Simulation summary

Formula  Symmetry  Case  lab value  Theory  Remark  Atomic volume [Å³/atom]
Bi3Ir  Im-3  -  -  PBEsol  -  28.3
ScLiAs2O7  C2  -  -  PBE  -  13.0
Zn6CN2Te  Pmn21  +1.2% (100) biaxial strain  -  PET-MAD-S 1.6 (machine-learned potential)  -  18.5
BiPd  Fm-3m  -  BiPd (P63/mmc): volume = 22.04 Å³/atom (diffraction)  PBEsol  -  22.3
In2Ga2PBi3  Pmm2  -  -  PBEsol  -  31.3
HfSn2SiO8  Cmm2  -  -  PBEsol  -  11.1
SnAuCu  I4/mmm  -  -  PBEsol  -  17.7
HgCsBr3  Pm-3m  at a pressure of 0.5 GPa  HgCsBr3 (Pm-3m) at ambient pressure: volume = 38.42 Å³/atom (diffraction)  PET-OMat-S (machine-learned potential)  -  35.9
AuMn  Pm-3m  uniaxial strain ∥ [001]: +1%  -  vdW-DF  -  17.5
Ti5CN4  I4/m  +0.8% (001) biaxial strain  -  r2SCAN  -  9.8
GeSi5N8  Pm  -  -  MACE-MPA-0 (machine-learned potential)  -  10.9
Zr2Ti2CrN5  Immm  -  -  PBEsol  -  10.3
Hg2Zn2Se3Te  Pm  -  -  PBEsol  -  26.9
Pb3S2Se  P-3m1  -  -  r2SCAN  -  27.6
rhombohedral antimony  R-3m  -  volume = 30.21 Å³/atom (299 K, diffraction)  r2SCAN  -  31.5
Al2O3 (alumina)  R3m  -1% (0001) biaxial strain  unstrained Al2O3 (R-3c): volume = 8.47 Å³/atom (diffraction)  rigid-ion Morse (force field)  -  8.7
Ir4ScLiO8  F-43m  -  -  MACE-MPA-0 (machine-learned potential)  -  11.8
InCa2Li  Fm-3m  -  -  MACE-MPA-0 (machine-learned potential)  -  29.2
rock-salt AlSb  Fm-3m  -  AlSb (F-43m): volume = 28.86 Å³/atom (diffraction)  PBE  -  23.9
Nb4CN3  P-3m1  -  -  r2SCAN+D3(BJ)-ATM  -  11.0
Cs4RbI3Br2  P4/mmm  -  -  PBE  -  46.2
Sn3GeTe3Se  R3m  -2% (0001) biaxial strain  -  PET-OMat-S (machine-learned potential)  -  31.2
rock-salt lead selenide  Fm-3m  -  volume = 28.71 Å³/atom (diffraction)  PBEsol  -  28.3
GaInSb2  P3m1  -  -  r2SCAN  -  31.8
HgMg3S2Se2  Cm  -  -  PET-OMat-S (machine-learned potential)  -  25.8
wurtzite AlP  P63mc  -  -  LDA  -  20.0
trigonal selenium  P3221  -  volume = 27.26 Å³/atom (diffraction)  MACE-MPA-0+D3(BJ) (machine-learned potential)  doubtful: it relaxed to a cell whose proportions differ from the given one's by over 8%  28.7
AlB3N4  Amm2  -  -  rVV10  -  10.3
WTiYbO6  P4mm  -  -  PET-OMat-S (machine-learned potential)  -  13.1
defect chalcopyrite cadmium gallium telluride  -  -1% (100) biaxial strain  unstrained CdGa2Te4 (I-4): volume = 31.32 Å³/atom (diffraction)  PBEsol  -  31.1
WSiC2  P3m1  at 8 GPa  -  PBEsol  -  11.1
FeNi3  R-3m  -  FeNi3 (Pm-3m): volume = 11.14 Å³/atom (diffraction)  MACE-MPA-0 (machine-learned potential)  -  11.2